{"formula": "orthorhombic aluminum(III) oxide", "sg": "#33", "case": "+1.5% [001]/[010] shear strain", "xc": "rigid-ion Morse (force field)", "ΔE vs. the undeformed cell [meV atom⁻¹]": 0.654, "tangential stress [GPa]": 1.602}
{"formula": "orthorhombic magnesium mercury zinc oxide MgHgZn2O4", "sg": "#46", "xc": "DFT (PBEsol)", "remark": "doubtful: the gap is so narrow that the bands may be inverted", "average electron effective mass [mₑ]": 0.11}
{"formula": "hexagonal nickel silicide Ni7Si4", "sg": "#187", "xc": "DFT (PBE)", "density of states within about 0.4 eV of the Fermi energy [states/eV per atom]": 0.502}
{"formula": "orthorhombic platinum palladium germanide PtPdGe2", "sg": "#26", "case": "+2% strain applied along the [001] axis", "xc": "DFT (PBEsol)", "density of states within about 0.2 eV of the Fermi energy [states/eV per atom]": 0.271, "ΔE vs. the undeformed cell [meV atom⁻¹]": 2.177, "uniaxial stress (tension positive) [GPa]": 2.243}
{"formula": "trigonal AsBiGa2", "sg": "#156", "xc": "MACE-MPA-0 (machine-learned potential)", "volume [A^3/atom]": 29}
{"formula": "Bi2S3", "case": "sheet, -2% biaxial strain in its plane", "xc": "PET-OMat-S (machine-learned potential)", "lowest Γ-point phonon frequency excluding acoustic modes (imaginary reported as negative) [1/cm]": 31.11}
{"formula": "monoclinic hafnium zirconium nitride HfZrN2", "sg": "#12", "case": "ordered R-3m structure", "xc": "DFT (PBEsol)", "density of states within about 0.4 eV of the Fermi energy [states/eV per atom]": 0.306, "relative energy vs. C2 ordering [meV atom⁻¹]": -2.960}
{"formula": "tetragonal CuIn2PS2", "sg": "#119", "xc": "LAK", "remark": "doubtful: it includes the strain energy of another functional's geometry", "formation energy per atom [eV atom⁻¹]": -0.6}
{"formula": "orthorhombic Ba2Cl2O", "sg": "#65", "case": "with the lattice vectors of Ba2OBr2", "xc": "RPBE", "theoretical direct band gap [eV]": 3.333}
{"formula": "orthorhombic intermetallic AgNiAl2", "sg": "#25", "case": "at p = 16 GPa", "xc": "DFT-LDA", "theoretical Eg [eV]": 0.0}
{"formula": "orthorhombic intermetallic TiTaNb2Ru4", "sg": "#38", "case": "at p = 2 GPa", "xc": "MACE-MPA-0 (machine-learned potential)", "volume [A^3/atom]": 16}
{"formula": "monoclinic tantalum tungsten molybdenum phosphide TaWMoP3", "sg": "#8", "case": "-1% biaxial strain parallel to (100)", "xc": "PET-MAD-S 1.6 (machine-learned potential)", "ΔE vs. the undeformed cell [meV atom⁻¹]": 3.210, "avg. in-plane stress (+ = tension) [GPa]": -3.600}
{"formula": "molybdenum(IV) selenide", "case": "2D slab, strained +3% along both in-plane axes", "xc": "DFT (PBEsol)", "ΔE vs. the undeformed cell [meV atom⁻¹]": 22.60, "avg. in-plane σ2D (tension > 0) [N/m]": 3.844}
{"formula": "orthorhombic titanium platinum silicide TiPtSi2", "sg": "#47", "xc": "AM05", "volume [A^3/atom]": 14}
{"formula": "orthorhombic GePbSiSn", "sg": "#25", "case": "+3% biaxial strain parallel to (001)", "xc": "DFT (PBEsol)", "volume [A^3/atom]": 30}
{"formula": "Co3NiSi8", "sg": "C2/m", "case": "-1.2% uniaxial strain along [001]", "xc": "DFT (PBE)", "density of states within about 0.4 eV of the Fermi energy [states/eV per atom]": 0.279, "ΔE vs. the undeformed cell [meV atom⁻¹]": 1.120, "uniaxial stress (tension positive) [GPa]": -2.317}
{"formula": "cubic caesium lead chloride", "expt.": "bulk modulus = 20.5 GPa (cubic perovskite, 323 K, adiabatic, from single-crystal constants, pulse ultrasonic elastic constants)", "xc": "MACE-MPA-0 (machine-learned potential)", "bulk modulus B [GPa]": 21}
{"formula": "AlB2-type molybdenum diboride", "xc": "SCAN", "density of states within about 0.2 eV of the Fermi energy [states/eV per atom]": 0.474, "avg. Fermi velocity vF [10⁵ m/s]": 6.762}
{"formula": "HgZnTe2", "sg": "P63mc", "xc": "DFT (PBEsol)", "formation energy per atom [eV atom⁻¹]": -0.2}
{"formula": "trigonal tin zirconium selenide Sn3ZrSe8", "sg": "#164", "xc": "HSEsol", "theoretical direct band gap [eV]": 1.326}
{"formula": "tetragonal intermetallic Nb2Ru3Co3", "sg": "#115", "case": "+1% strain applied along the [100] axis", "xc": "PET-OMat-S (machine-learned potential)", "ΔE vs. the undeformed cell [meV atom⁻¹]": 0.610, "uniaxial stress (tension positive) [GPa]": 1.516}
{"formula": "orthorhombic rubidium copper vanadium fluoride RbCuVF5", "sg": "#74", "xc": "PBE+U", "theoretical Eg sampled on the k-grid (possibly larger than the full-zone gap, set to 0 when less than 0.1 eV) [eV]": 0.30}
{"formula": "hexagonal moly disilicide", "case": "+3.6% biaxial strain parallel to (0001)", "expt.": "unstrained MoSi2 (I4/mmm): highest zone-centre phonon = 440 cm⁻¹ (Raman scattering)", "xc": "PW91", "remark": "without LO-TO splitting", "highest phonon wavenumber at q = 0 (without LO–TO splitting) [1/cm]": 407}
{"formula": "monoclinic hafnium zirconium titanium silicide HfZr2TiSi4", "sg": "#6", "case": "+0.8% biaxial strain parallel to (100)", "xc": "DFT (PBEsol)", "volume [A^3/atom]": 17}
{"formula": "CdZnSeTe", "sg": "R3m", "case": "+1.6% biaxial strain in the (0001) plane", "xc": "DFT (PBE)", "theoretical Eg [eV]": 0.6}
{"formula": "trigonal germanium carbide", "sg": "#156", "case": "-1.5% biaxial strain parallel to (0001)", "xc": "r2SCAN meta-GGA", "ΔE vs. the undeformed cell [meV atom⁻¹]": 8.783, "avg. in-plane stress (+ = tension) [GPa]": -8.144}
{"formula": "rhombohedral GeMg2O6Zr", "sg": "#146", "xc": "DFT-LDA", "volume [A^3/atom]": 10}
{"formula": "rhombohedral BInN2", "sg": "#160", "case": "at p = 2.5 GPa", "xc": "DFT (PBEsol)", "average electron effective mass [mₑ]": 0.18}
{"formula": "2H-copper indium oxide", "sg": "#194", "expt.": "CuInO2 (R-3m): volume = 13.60 Å³/atom (diffraction)", "xc": "DFT (PBE)", "volume [A^3/atom]": 14}
{"formula": "wurtzite gallium bismide", "case": "at p = 2 GPa", "xc": "LAK", "theoretical Eg [eV]": 0.0}
{"formula": "hexagonal indium(II) telluride", "sg": "#194", "xc": "PBE+D3(BJ)", "Hill shear modulus [GPa]": 12.79, "Hill-averaged Young's modulus [GPa]": 32.33, "single-crystal elastic constant C11 [GPa]": 49.99, "single-crystal elastic constant C12 [GPa]": 16.28, "single-crystal elastic constant C13 [GPa]": 10.64}
{"formula": "monoclinic BaC2Cl2N2PbS2", "sg": "#6", "case": "-2.4% strain applied along the [010] axis", "xc": "DFT (PBEsol)", "volume [A^3/atom]": 21}